DFT results

r2SCAN predicts that an orthorhombic Mn₂Co₂GaGe(012) slab (Pmc2₁) has a surface energy of 1.49 J/m2.
r²SCAN+U predicts that Mg2MnWO6 (R3) has a shear modulus of 69 GPa and a Young's modulus of 178 GPa.
derived from HSE06, and from the study of self-trapping (r²SCAN, with the carrier's self-interaction removed), with any spin-orbit correction predicts that orthorhombic CaZrO3 (Pnma) has a computed band gap, with any spin-orbit shift, less the depth of the self-trapped electron's level of 4.85 eV.
r2SCAN predicts that orthorhombic ZrFeCo (Imma) has a volume of 14.4 Å³/atom.
r²SCAN+U, scaled to measurement gives Ca11Al14O32 (C2) an energy of Mn²⁺'s emission from r2SCAN+U of 2.08 eV.
r²SCAN+rVV10 predicts that monoclinic antimony tritelluride (C2/m) has a net moment of 0.00 μB/atom.
r²SCAN+rVV10 gives K2Ba(UO2)2(As2O7)(SeO4)2 (C2/c) (no spin) a volume of 15.7 Å³/atom.
the study of doping limits (r²SCAN, against HSE06's band edges) gives tetragonal Y₃Si₆N₁₁ (P4bm) a n-type doping limit below the conduction-band bottom of 0.78 eV and a p-type doping limit above the valence-band top of 1.14 eV.
r2SCAN gives tetragonal LiPb₃ (I4/mmm) a computed band gap of 0.00 eV.
r2SCAN predicts that CaTi3N4 (I4/mmm) has a density of 4.78 g/cm³, an energy above competing phases of 185 meV/atom, a cohesive energy of 6.02 eV/atom and a states at Fermi level of 0.35 per eV per atom.
r2SCAN predicts that KSmO2 (R-3m) has an energy of the cheapest swap of two unlike atoms of 2.47 eV.
r2SCAN predicts that triclinic Bi₃MnNb₁₂O₃₆ (P1) (element: Mn) has a field gradient Vzz at Mn of 5.15 10²¹ V/m², an asymmetry η of the gradient at Mn of 0.67, a quadrupole coupling of ⁵⁵Mn of 41.09 MHz and a frequency of ⁵⁵Mn's highest NQR line of 11.49 MHz.
r²SCAN+rVV10 gives trigonal Ge₂Sb₂S₅ (P3̄m1) a bulk modulus of 29 GPa.
r2SCAN gives tetragonal Fe₄Ge (I4/m) an energy of formation of -0.03 eV/atom.
HSEsol predicts that NaTl7Sn8P8S32 (P1) has a net moment of 0.00 μB/atom.
r2SCAN predicts that monoclinic yttrium disulfide (C2/m) has an energy of formation of -2.00 eV/atom.
r2SCAN gives a tetragonal Au₃Sn(111) slab (I4/mmm) a surface energy of 0.48 J/m2.
r²SCAN+rVV10 predicts that SrMg4Ag2 (P42/mnm) has a shear modulus of 21 GPa and a Young's modulus of 54 GPa.
r2SCAN predicts that a H interstitial defect (Hᵢ) in tetragonal PrCu₄Ga₈ (I4/mmm) (remark: 4f moments left out) has a binding energy of one added H atom of -0.92 eV, a volume that one added H atom takes up of 7.5 Å³ and a change of the cell's net moment with one H atom added of 0.00 μB.
r2SCAN predicts that trigonal NaSr₂Ta₃O₉ (P3̄m1) has a density of 7.63 g/cm³, an energy above competing phases of 26 meV/atom, a cohesive energy of 6.68 eV/atom and a states at Fermi level of 0.19 per eV per atom.
band alignment in G0W0 (on r²SCAN's bands) gives a cubic Bi₃InO₆(100) slab (Ia3̄) an ionisation energy by G0W0 at the most stable face of 4.96 eV and an electron affinity by G0W0 of 1.39 eV.
r²SCAN+rVV10 gives tetragonal Mg₄Hg₁₁CoS₁₆ (I4̄2m) a density of 6.16 g/cm³, an energy above competing phases of 62 meV/atom and a cohesive energy of 2.74 eV/atom.
r²SCAN+rVV10 predicts that hexagonal RaTaSe₃ (P6₃/mmc) has a volume of 27.0 Å³/atom.
r2SCAN gives inverse spinel Zn2SnO4 (Imma) a bulk modulus of 163 GPa. As measured, Zn2SnO4 (inverse cubic spinel, Fd-3m) has a bulk modulus of 150 GPa (300 K, high-pressure synchrotron powder XRD).
the study of doping limits (r²SCAN+rVV10, against HSE06's band edges) gives tetragonal CaB₂C₂ (I4/mcm) a n-type doping limit below the conduction-band bottom of -1.88 eV and a p-type doping limit above the valence-band top of -0.25 eV.
r2SCAN predicts that hexagonal Ta₂Fe₃Ga (P6₃/mmc) has a largest atomic moment of 2.23 μB, a magnetisation of 0.00 T, a size of the spin polarisation at Fermi level of 0.00 % and a lead of parallel spins over the best other order of -21 meV per magnetic atom.
evGW0 from r²SCAN predicts that GaGeSe (R-3m) has a least direct gap by evGW0 of 1.26 eV.
PET-MAD, by classical dynamics predicts that orthorhombic Pt₂Ge₃ (Pnma) (temperature: 1200) has a mean linear thermal expansion from 300 K to 1200 K in dynamics under a universal potential of 12.1 10⁻⁶/K.
G0W0 with the Bethe-Salpeter equation (from r²SCAN) gives 1:2 ordered perovskite barium magnesium tantalum oxide (remark: estimated for the indirect exciton, with the direct one at 4.91 eV) a computed optical gap by G0W0 and the Bethe-Salpeter equation of 4.66 eV.
r²SCAN+rVV10 predicts that a tetragonal Th₂Ag(001) slab (I4/mcm) has a surface energy of 1.39 J/m2.
r²SCAN+rVV10 predicts that LiSrB3S6 (Cc) has a net moment of 0.00 μB/atom.
HSE06 predicts that CaCoOSe (P63mc) has a computed band gap of 2.80 eV.